{"compound": "orthorhombic tungsten boride (W6B)", "space_group": "Cmcm, no. 63", "method": "r2SCAN meta-GGA", "mean atomic volume [Å^3/atom]": 14.3}
{"compound": "monoclinic RuNF2", "space_group": "C2/c, no. 15", "method": "r2SCAN+rVV10", "mean atomic volume [Å^3/atom]": 11.4}
{"compound": "CaMgFeTe3", "space_group": "P4mm", "method": "r2SCAN meta-GGA", "mean atomic volume [Å^3/atom]": 28.7}
{"compound": "monoclinic chromium titanium fluoride (CrTiF8)", "space_group": "P2_1/c, no. 14", "method": "r2SCAN+U+rVV10", "mean atomic volume [Å^3/atom]": 12.0}
{"compound": "monoclinic platinum oxide (Pt2O3)", "space_group": "Cm, no. 8", "method": "r2SCAN meta-GGA", "mean atomic volume [Å^3/atom]": 11.3}
{"compound": "tetragonal Mn-Fe-Pd compound MnFePd2", "space_group": "P4/mmm, no. 123", "method": "r2SCAN meta-GGA", "mean atomic volume [Å^3/atom]": 14.4}
{"compound": "orthorhombic BeNO3F", "space_group": "P2_12_12_1, no. 19", "method": "r2SCAN+rVV10", "mean atomic volume [Å^3/atom]": 14.1}
{"compound": "tetragonal Ti-W-In compound Ti5W3In2", "space_group": "P4/mmm, no. 123", "method": "r2SCAN meta-GGA", "mean atomic volume [Å^3/atom]": 17.2}
{"compound": "triclinic NbSeO4", "space_group": "P1, no. 1", "method": "r2SCAN+rVV10", "mean atomic volume [Å^3/atom]": 15.4}
{"compound": "monoclinic Li6O4", "space_group": "P2_1/c, no. 14", "method": "r2SCAN meta-GGA", "mean atomic volume [Å^3/atom]": 8.3}
{"compound": "monoclinic copper gallium oxide (Cu3GaO6)", "space_group": "C2/m, no. 12", "method": "r2SCAN meta-GGA", "mean atomic volume [Å^3/atom]": 10.1}
{"compound": "NaFe2O5", "space_group": "Cmcm", "method": "r2SCAN meta-GGA", "mean atomic volume [Å^3/atom]": 10.4}
{"compound": "orthorhombic zinc platinum oxide (ZnPtO2)", "space_group": "Pmna, no. 53", "method": "r2SCAN meta-GGA", "mean atomic volume [Å^3/atom]": 12.3}
{"compound": "trigonal MoYSbO7", "space_group": "P-3, no. 147", "method": "r2SCAN+rVV10", "mean atomic volume [Å^3/atom]": 15.1}
{"compound": "orthorhombic silver fluoride (AgF2)", "space_group": "Immm, no. 71", "experimental value": "AgF2 (Pbca): volume = 13.80 Å³/atom (diffraction)", "method": "r2SCAN meta-GGA", "mean atomic volume [Å^3/atom]": 14.0}
{"compound": "triclinic barium calcium ruthenium antimonide (Ba2CaRuSb3)", "space_group": "P-1, no. 2", "method": "r2SCAN meta-GGA", "mean atomic volume [Å^3/atom]": 33.5}